DFT results

Compound  Space group  System  Theory  Volume [Å³ per atom]  experimental value
NiRh3Al6  Amm2  -  DFT (PBEsol)  13.4  -
Zn₂CdMg₃O₆  P3m1, #156  -  DFT (r2SCAN)  12.5  -
Y₂CsRbSe₄  P6̄m2, #187  -  r2SCAN+D3(BJ)+SOC  31.0  -
lead(II,IV) oxide  P2₁/c, #14  -  DFT-LDA  17.4  Pb3O4 (Pbam): volume 18.19 Å³/atom (200 K, diffraction)
Pd₂LaMgLi  I4̄m2, #119  ε_[100] = -0.8%, uniaxial  hybrid DFT (HSE06)  20.6  -
K2PbSeSO8  R3m  -  DFT (PBEsol)  14.6  -
PdMoV₂  P4/mmm, #123  -  DFT (r2SCAN)  14.3  -
CaTiNiAs2  I-4m2  -  DFT (r2SCAN)  19.0  -
WS2O  P6/mmm  -  hybrid DFT (HSE06)  22.4  -
BaSe3  Cmcm  -  PET-OMat-S+D3(BJ) (machine-learned potential)  33.0  BaSe3 (P-421m): volume 28.15 Å³/atom (diffraction)
Y₄AsP₂Te  Cmmm, #65  -  hybrid DFT (HSE06)  24.6  -
Al₂NP  P3m1, #156  under 2.5 GPa pressure  DFT-LDA  14.4  -
AgSn5  Cmmm  -  DFT-LDA  24.2  -
Zn₂Pb₂S₃Se  R3m, #160  -  hybrid DFT (HSE06)  27.4  -
VBi₂SbO₈  I4̄, #82  -  DFT-LDA  12.8  -
AgGaTe2  I-42d  -  PET-MAD-S 1.6 (machine-learned potential)  30.8  volume 29.51 Å³/atom (diffraction)
Sr₄GeS₅  I4, #79  under 1 GPa pressure  HSE12s  25.9  -
In₂ScLa₅N₂  I4/mmm, #139  -  SCAN+rVV10  25.1  -
ordered Sn₀.₂₅Si₀.₂₅Ge₀.₅  R3m, #160  biaxial ε_∥ = +1.5%, (0001) plane  GAM  27.3  -
Hg₂Te₂Se₃S  Cm, #8  biaxial ε_∥ = +0.75%, (001) plane  r2SCAN+D3(BJ)  27.2  -
Al₂Ti  P2₁/m, #11  -  rVV10  16.2  Al2Ti (Cmmm): volume 16.09 Å³/atom (diffraction)
Zn₄Ni₃Hf  I4/mmm, #139  -  MACE-MPA-0 (machine-learned potential)  13.7  -
Rb₂GeF₂Cl₄  I4/mmm, #139  -  r2SCAN+D3(BJ)-ATM  24.6  -
TlYGeI₆  P312, #149  -  DFT (r2SCAN)  43.9  -
PtMo  Pmma, #51  ε_[001] = +0.5%, uniaxial  DFT (r2SCAN)  15.2  -
ZnAg₃La₄  P4/mmm, #123  under 4 GPa pressure  rev-vdW-DF2  25.2  -
Zn₃BeSe₄  P3m1, #156  -  PET-OMAD-S+D3(BJ) (machine-learned potential)  20.3  -
Cu2InBSe4  I-4  -  SG4  20.1  -
In₄P₂AsSb  P3m1, #156  -  TPSS  29.3  -
PbSi2Ge3  P3m1  -  optB88-vdW  25.5  -
AuBaSi₃  I4mm, #107  -  r2SCAN+SOC  20.6  -
TiCaN₂  Pmmn, #59  -  DFT-LDA  12.7  volume 13.41 Å³/atom (293 K, diffraction)